DFT-HSE06 run on monoclinic ordered Mg0.5Zn0.5ZrP2O8 (C2/m) finished: calculated band-gap energy = 5.39 eV
DFT-PBEsol run on AgZnAlSe3 (Cc) finished: highest zone-center phonon frequency of the computed cell = 371.6 cm^-1, ΔE relative to the Cm ordered structure (71% unlike pairs) = -1.740 meV/atom
DFT-PBEsol run on Ca2Ta2O7 (Fd-3m), +2% biaxial strain in the (001) plane finished: volume per atom = 13.2 A^3/atom; vs expt.: unstrained Ca2Ta2O7 (Fd-3m): volume = 12.67 Å³/atom (diffraction)
DFT-r2SCAN run on rhombohedral ordered Cs0.25Rb0.75GdSe2 (R-3m) finished: compression modulus = 38 GPa
DFT-PBEsol run on trigonal Cu2BiLaO4 (P-3m1) finished: hole effective mass (harmonic mean over directions) = 2.215 m_0, polycrystalline shear modulus in the Voigt-Reuss-Hill approximation = 22.00 GPa, aggregate Young's modulus Y (VRH) = 61.82 GPa, C11 = 150.4 GPa, C12 = 71.45 GPa
DFT-HSE06 run on rock-salt TiC finished: calculated band-gap energy = 0.00 eV
DFT-r2SCAN run on monoclinic Sn2In5 (C2/m) finished: min. Sn–1NN distance = 3.220 angstrom, distance from Sn to its farthest first-shell neighbor = 3.450 angstrom
DFT-PBEsol run on trigonal BiNa2RbFr3As (P3m1), lattice parameters set to Cs3RbNa2BiAs values finished: D(E) averaged from about 0.2 eV below to about 0.2 eV above E_F = 0.430 states/eV per atom